Computed values

Compound & Symmetry & Case & Method & Remark & Result & experimental value \\
\hline
cubic Fr2LuAgBr6 & #225 & neutral interstitial Fr, 30 atoms/cell & DFT-HSE06 & - & calculated largest gap near EF 3.352 eV; calculated ε(lowest unoccupied) − ε(highest occupied) 0.000 eV & - \\
cubic BaZrO3 & Pm-3m & Ca substituting for Ba, 1 in 7 & HSE06@PBE & - & calculated largest gap near EF 5.086 eV; calculated ε(lowest unoccupied) − ε(highest occupied) 5.086 eV & undoped BaZrO3 (cubic perovskite, Pm-3m): band gap = 4.74 eV (UV-visible transmittance) \\
monoclinic Ag2SiS3 & #9 & substitutional Zn impurity at the Ag site (site 1 of 2), sublattice concentration 1/12 & DFT (LDA) & doubtful: the moment doesn't fit the electron count, so bands are partly filled on this k-mesh & calculated largest gap near EF 0.657 eV; calculated ε(lowest unoccupied) − ε(highest occupied) 0.000 eV & - \\
monoclinic lanthanum disilicate & #12 & - & HLE16 & - & calculated largest gap near EF 2.157 eV; calculated ε(lowest unoccupied) − ε(highest occupied) 2.157 eV & - \\
orthorhombic calcium silicon nitride & #33 & substitutional C impurity at the N site (site 1 of 2), sublattice concentration 1/16 & DFT-HSE06 & - & calculated largest gap near EF 2.650 eV; calculated ε(lowest unoccupied) − ε(highest occupied) 1.751 eV; net magnetic moment of the simulation cell (spin only) 1 μ_B; maximum local spin moment 0.419 μ_B & undoped CaSiN2 (orthorhombic, Pbca): optical gap = 4.16 eV (approximate value, diffuse reflection spectrum) \\
rhombohedral Sb2Se2Te & #166 & substitutional As impurity at the Sb site, sublattice concentration 1/14 & GW (G0W0 from r2SCAN) & - & calculated largest gap near EF 0.802 eV; calculated ε(lowest unoccupied) − ε(highest occupied) 0.802 eV & - \\
cubic TiAuAl & #216 & substitutional Sc impurity at the Ti site, sublattice concentration 1/8 & SCAN+rVV10 & - & calculated largest gap near EF 0.702 eV; calculated ε(lowest unoccupied) − ε(highest occupied) 0.000 eV & - \\
In3Ga2Al3P8 & Pm & neutral O interstitial, 32-atom cell & DFT-HSE06 & - & calculated largest gap near EF 1.877 eV; calculated ε(lowest unoccupied) − ε(highest occupied) 1.877 eV & - \\
Bi2STeI2 & - & free-standing 2D crystal & DFT-HSE06 & - & calculated largest gap near EF 2.003 eV; calculated ε(lowest unoccupied) − ε(highest occupied) 2.003 eV & - \\
kesterite Cu2ZnGeS4 & I-4 & - & LC-ωPBE & - & calculated largest gap near EF 6.833 eV; calculated ε(lowest unoccupied) − ε(highest occupied) 6.833 eV & band gap = 2.25 eV (single crystal, spectroscopic ellipsometry at room temperature) \\
Cd2OS & P3m1 & N substituting for O, 25% N & DFT-HSE06 & - & calculated largest gap near EF 0.709 eV; calculated ε(lowest unoccupied) − ε(highest occupied) 0.000 eV & - \\
zinc-blende MgSe & F-43m & Sb substituting for Mg, 1 in 27 & MS-B86bl & - & calculated largest gap near EF 1.828 eV; calculated ε(lowest unoccupied) − ε(highest occupied) 0.000 eV & undoped MgSe (zinc blende, F-43m): band gap = 4.05 eV (300 K) \\
HfSSe & - & neutral Se-on-Hf antisite (next to 2 S and 4 Se) in a sheet, 36 atoms/cell & EV93 & - & calculated largest gap near EF 1.334 eV; calculated ε(lowest unoccupied) − ε(highest occupied) 1.334 eV & - \\
tetragonal ordered Mg0.2Zn0.8Se & #82 & neutral Se vacancy (next to 4 Zn), 30 atoms/cell & DFT-PBEsol & - & calculated largest gap near EF 1.748 eV; calculated ε(lowest unoccupied) − ε(highest occupied) 1.748 eV & - \\
delafossite AgInO2 & R-3m & Ta substituting for In, 1 in 7 & DFT-r2SCAN & - & calculated largest gap near EF 0.789 eV; calculated ε(lowest unoccupied) − ε(highest occupied) 0.000 eV & undoped AgInO2 (3-layer polytype, R-3m): band gap = 2.1 eV (powder, diffuse reflectance) \\
trigonal ordered ZnS0.25Se0.75 & #156 & neutral Se vacancy (site 3 of 3), 32 atoms/cell & GW (G0W0 from r2SCAN) & - & calculated largest gap near EF 2.395 eV; calculated ε(lowest unoccupied) − ε(highest occupied) 2.395 eV & - \\
Li2MgGeS4 & I-4 & neutral S-on-Ge antisite, 32-atom cell & DFT-HSE06 & - & calculated largest gap near EF 1.446 eV; calculated ε(lowest unoccupied) − ε(highest occupied) 1.446 eV & - \\
zircon-type ZrSiO4 & - & substitutional Mg impurity at the Si site, sublattice concentration 1/6 & DFT-HSE06 & - & calculated largest gap near EF 5.074 eV; calculated ε(lowest unoccupied) − ε(highest occupied) 0.376 eV; net magnetic moment of the simulation cell (spin only) 2 μ_B; maximum local spin moment 0.359 μ_B & undoped ZrSiO4 (body-centred tetragonal, I41/amd): band gap = 6.5 eV (approximate experimental value) \\
pyrite-type SiN2 & - & substitutional Al impurity at the Si site, sublattice concentration 1/8 & WC & - & calculated largest gap near EF 4.906 eV; calculated ε(lowest unoccupied) − ε(highest occupied) 0.000 eV & - \\
triclinic AsNbO4 & #2 & substitutional Ni impurity at the As site, sublattice concentration 1/6 & DSH & doubtful: this method may have relaxed the cell to another structure than the given one & calculated largest gap near EF 2.037 eV; calculated ε(lowest unoccupied) − ε(highest occupied) 2.037 eV & - \\
Ba2LaNbO6 & C2/m & - & evGW0@r2SCAN & - & calculated largest gap near EF 4.679 eV; calculated ε(lowest unoccupied) − ε(highest occupied) 4.679 eV & - \\
rhombohedral Y3InO6 & #148 & - & TM & - & calculated largest gap near EF 3.570 eV; calculated ε(lowest unoccupied) − ε(highest occupied) 3.570 eV & Y1.5In0.5O3 (alloy, Ia-3): band gap = 4.7 eV (film, UV-vis transmission) \\
InGa3Se4 & - & Si substituting for Ga (site 1 of 3) in a sheet, 16.7% Si & SCAN & - & calculated largest gap near EF 1.371 eV; calculated ε(lowest unoccupied) − ε(highest occupied) 0.000 eV & - \\
wolframite-type gallium tantalate & - & substitutional Bi impurity at the Ga site, sublattice concentration 1/4 & DFT-r2SCAN & - & calculated largest gap near EF 2.960 eV; calculated ε(lowest unoccupied) − ε(highest occupied) 2.960 eV & undoped GaTaO4 (P2/c): band gap = 4.61 eV (powder, diffuse reflectance) \\